First-principles data

When V2AgO6 [P-1] is calculated with PBEsol, the maximum local spin moment is 0.401 Bohr magnetons and the median optical transition energy is 4.147 eV.
When Co5Y2P2 [P4/mmm] is calculated with PBEsol+SOC, the maximum local spin moment is 0.483 Bohr magnetons and the largest single-atom μ_orb (magnitude) is 0.042 Bohr magnetons.
When cubic potassium hexachlororhenate(IV) (+3% strain applied along the [001] axis) is calculated with HSE06 (remark: not the ground state), the maximum local spin moment is 2.614 Bohr magnetons, the total energy per atom referenced to zero strain is 0.951 meV per atom and the uniaxial stress σ (positive in tension) is 0.442 GPa. Experiment gives unstrained K2ReCl6 (Fm-3m) an ordered moment of 2.7 μB (for Re, neutron diffraction).
When MnGe2O5 [P-1] (on the lattice of HgGe2O5) is calculated with r2SCAN, the maximum local spin moment is 4.566 Bohr magnetons.
We ran PBEsol on CrMn2ZnO6 [R3] and found that its maximum local spin moment is 3.118 Bohr magnetons.
We ran LDA on ZrVS2Se2 [P-3m1] (at a pressure of 1 GPa) and found that its maximum local spin moment is 0.802 Bohr magnetons.
When NiWO4 [P2/c] is calculated with HSE06, the maximum local spin moment is 1.741 Bohr magnetons. When it is measured, the ordered moment is 2.25 μB (for Ni, by neutron diffraction, on a single crystal).
We ran rev-vdW-DF2 on α-oxygen (O) and found that its maximum local spin moment is 0.808 Bohr magnetons.
When MnSrAs2 [I4/mmm] (at a pressure of 1.5 GPa) is calculated with PBEsol, the maximum local spin moment is 3.129 Bohr magnetons.
We ran LDA on Y2ScTiO6 [R-3] and found that its maximum local spin moment is 0.600 Bohr magnetons.
We ran HSE06 on nickel(III) phosphate [I41/a] (at a pressure of 6 GPa) and found that its maximum local spin moment is 2.137 Bohr magnetons.
When HfCrNaTe4 [Cm] is calculated with LDA, the maximum local spin moment is 3.284 Bohr magnetons.